BaYCuSe3 [Cmcm], bands: hse06, direction: fastest, kelvin: 300, field: 100, length: 50, mass: 0.4
functional: ensemble Monte Carlo (on r²SCAN's valleys corrected by HSE06, with an input set by hand)
remark: with an input chosen by hand
mean electron velocity over the first 50 nm of travel (E = 100 kV/cm): 0.50 10⁷ cm/s
MC-simulated electron mobility μn along the applied field: 53 cm2/V·s

Ca2Pt2Ag [Immm], (011) surface
functional: r²SCAN
surface energy per unit area: 1.05 J m⁻²

CuPS [#62], (100) face
functional: r²SCAN+rVV10
surface energy per unit area: 0.65 J m⁻²

perovskite SrIrO₃, (121) face
functional: r²SCAN
surface energy per unit area: 1.30 J m⁻²

MnIn2F6 [P-1]
functional: r²SCAN+U
ΔEf: -2.65 eV/atom

GaGeS3 [P-31m]
functional: r²SCAN+rVV10
compression modulus: 39 GPa

Ba₆AgO₂ [#15], (221̄) face
functional: r²SCAN
vacuum work function: 2.32 eV

chalcopyrite BeSiAs₂
functional: PBEsol, with HSE06's band energies
percentage of hole resistivity due to acoustic phonon scattering (rounded to the nearest 5%): 25 %
hole transport relaxation time τh: 150 fs
μh along c (tetragonal, trigonal or hexagonal): 630 cm2/V·s
μp along the axis of maximum hole mobility, from full matrix elements: 650 cm2/V·s
thermopower magnitude at a hole density of 10¹⁸ cm⁻³ from the same model: 380 uV/K
HSE06 valence-band density-of-states mass: 0.60 m₀

Sc₃ReO [#63], (130) face
functional: r²SCAN
vacuum work function: 3.36 eV

Chevrel-phase Mo₃Te₄
functional: r²SCAN
calculated density: 7.17 g/cm³
signed distance to the hull of all other phases (positive above): -42 meV/atom
cohesive energy of the solid: 4.01 eV/atom
total DOS at the Fermi energy: 0.31 per eV per atom

SrYScTe₄ [#62]
functional: r²SCAN
orientationally averaged coefficient of linear thermal expansion αL at 300 K from fully quasiharmonic r²SCAN calculations: 14.1 10⁻⁶/K
proportion of the positive part of the thermal expansion coefficient α at 300 K cancelled by phonons with Grüneisen parameter γ < 0, from the r2SCAN functional: 0.00 %

Cu₂MgSiS₄ [#121]
functional: HSE06+D3
theoretical direct band gap: 3.16 eV
calculated density: 3.53 g/cm³
signed distance to the hull of all other phases (positive above): 2 meV/atom
measured: Cu2MgSiS4 (orthorhombic, Pmn21): density 3.392 g/cm³ (from X-ray cell); Cu2MgSiS4 (Pmn21): band gap 3.2 eV (powder, UV/Vis/NIR diffuse reflectance)

ZnInAsSe [#31]
functional: HSE
net magnetic moment μ: 0.00 μ_B/atom

Sr2Zn7 [Cmcm]
functional: r²SCAN
calculated density: 5.96 g/cm³
signed distance to the hull of all other phases (positive above): 98 meV/atom
cohesive energy of the solid: 1.70 eV/atom
total DOS at the Fermi energy: 0.42 per eV per atom

Cr₂F₅ [#15]
functional: harmonic phonons (r²SCAN+U, with PBEsol+U's Born charges)
lowest optical phonon frequency at Γ from r2SCAN+U (negative if imaginary): 45 1/cm
highest zone-centre mode frequency from r²SCAN+U, neglecting LO–TO splitting: 625 1/cm
min ωph(q) over cell-doubling q (r2SCAN+U, < 0 if imaginary): 52 1/cm
frequency of the most unstable phonon mode from r²SCAN+U (negative, or 0 if all modes are stable): 0 1/cm
maximum phonon frequency (r2SCAN+U): 716 1/cm
centroid of the r2SCAN+U phonon DOS: 303 1/cm

Li₃ZnAl₂ [#141], (103) face
functional: r²SCAN
vacuum work function: 2.96 eV